orthorhombic CaGe2O5 (Pbam) / SCAN / atomic volume 10.9 Å3/atom; vs observed: CaGe2O5 (P1): volume 11.28 Å³/atom (diffraction)
cubic Rb3TeF (Pm-3m), (1 1 0) slab / r2SCAN+rVV10 / ionization potential (semilocal DFT) 2.38 eV / semi-local DFT electron affinity (EA) -0.47 eV
tetragonal CsNdIr4Si4 (P4/nmm) / DFT (r2SCAN) / calculated density 9.28 g cm⁻³ / E_hull (compound itself excluded from the hull) 41 meV per atom / density of states at the Fermi level 0.33 per eV per atom
perovskite gadolinium orthochromite / BEEF-vdW / heat of formation -2.81 eV atom⁻¹
trigonal Li4Cd2As2S (P-3m1) / r2SCAN+rVV10 / calculated density 4.22 g cm⁻³ / E_hull (compound itself excluded from the hull) 50 meV per atom / cohesive energy Ec 2.87 eV atom⁻¹
tetragonal Cd6Te5S (P-421m), neutral cadmium vacancy (V_Cd), in the cadmium-rich limit / r2SCAN+rVV10 / formation energy E_f 2.81 eV
hexagonal K5LiCa3Ge6As12 (P-62m) / DFT (r2SCAN) / total magnetic moment per atom 0.00 μB per atom
RbNaCa2I6 (P-31m) / r2SCAN+rVV10 / calculated density 3.53 g cm⁻³ / E_hull (compound itself excluded from the hull) 29 meV per atom / cohesive energy Ec 3.24 eV atom⁻¹
W2C (P4/nmm) / revTPSS / atomic volume 12.1 Å3/atom
orthorhombic TlTaN2 (Pbca), spin polarisation off / DFT (r2SCAN) / calculated density 9.28 g cm⁻³ / cohesive energy Ec 5.60 eV atom⁻¹
monoclinic B2TeO6 (P21/c) / r2SCAN+D4 / total magnetic moment per atom 0.00 μB per atom
orthorhombic gadolinium zirconate (Ama2), (0 1 1) slab / DFT (r2SCAN) / surface energy γ 1.00 J/m2
ReCoAlSi (F-43m) / DFT (r2SCAN) / heat of formation -0.25 eV atom⁻¹
rhombohedral La3Si2 (R-3), (11-20) slab / DFT (r2SCAN) / E_vac − EF 2.50 eV
Cr2TiO5 (C2/c), (10-1) surface / DFT (r2SCAN) (remark: on (10−1), N next to Cr and Ti, H to O) / r2SCAN dissociative adsorption energy of NH3 (adjacent fragments) -1.16 eV
triclinic rubidium sesquioxide (P1) / r2SCAN+rVV10 / heat of formation -1.08 eV atom⁻¹; vs observed: Rb2O3 (I-43d): formation enthalpy -527 kJ/mol (298.15 K)
perovskite calcium titanium trioxide (Pnma), hydrogen at an interstitial site (H_i) / a hydrogen-like model (on r2SCAN's band mass) (remark: a hydrogen-like estimate) / donor energy level below the bottom of the conduction band 0.00 eV / deepest defect transition level, from the nearer of the VBM and CBM 0.00 eV
tetragonal PbSi17O36 (I-4) / hybrid DFT (HSE06) / calculated bandgap 4.69 eV
tetragonal CaPdAs (I41md) / r2SCAN+rVV10 / calculated density 5.81 g cm⁻³ / E_hull (compound itself excluded from the hull) -27 meV per atom / cohesive energy Ec 4.29 eV atom⁻¹ / density of states at the Fermi level 0.31 per eV per atom
triclinic Ba24HgHf5O36 (P-1), (0 1 0) slab / DFT (r2SCAN) / surface energy γ 0.76 J/m2
rhombohedral Ni3CoTe8 (R-3), (10-11) slab / DFT (r2SCAN) / surface energy γ 0.33 J/m2
cubic La7Nb (Fm-3m) / DFT-LDA / total magnetic moment per atom 0.00 μB per atom
monoclinic Al2Ge3O9 (P2/m) / hybrid DFT (HSE06) / calculated bandgap 4.49 eV
orthorhombic FeRhB (Cmcm) / DFT (r2SCAN) / total magnetic moment per atom 0.99 μB per atom
SrPb5Be24Hf6O42 (P31m) / DFT (r2SCAN) / heat of formation -2.93 eV atom⁻¹
tetragonal Th2N2Te (I4/mmm) / hybrid DFT (HSE06) / calculated smallest direct gap 2.40 eV / calculated electronic band gap Eg with SOC included 1.96 eV / calculated density 9.38 g cm⁻³ / E_hull (compound itself excluded from the hull) -367 meV per atom; vs observed: density 9.44 g/cm³ ((Na0.25Bi0.75)2O2Cl type, X-ray density)
Ag12Mo4O17 (R-3m) / r2SCAN+U / surface V_O formation energy -0.03 eV
orthorhombic hafnium digermanide (Fddd) / DFT (r2SCAN) / average vacancy-set energy 1.91 eV
orthorhombic KLaCu2Sb2S6 (Pmn21) / r2SCAN+rVV10 / modulus of rigidity (G) 23 GPa / Young's modulus E 59 GPa
tetragonal ordered BeSe0.75S0.25 (I-42m) / hybrid DFT (HSE06) / atomic volume 16.3 Å3/atom
trigonal Y4Cu2Te3 (P-3m1), (01-11) slab / DFT (r2SCAN) / E_vac − EF 2.96 eV
triclinic TaSbO4 (P-1) / hybrid DFT (HSE06) / calculated bandgap 3.79 eV; vs observed: TaSbO4 (Pna21): band gap 3.7 eV (powder, diffuse reflectance)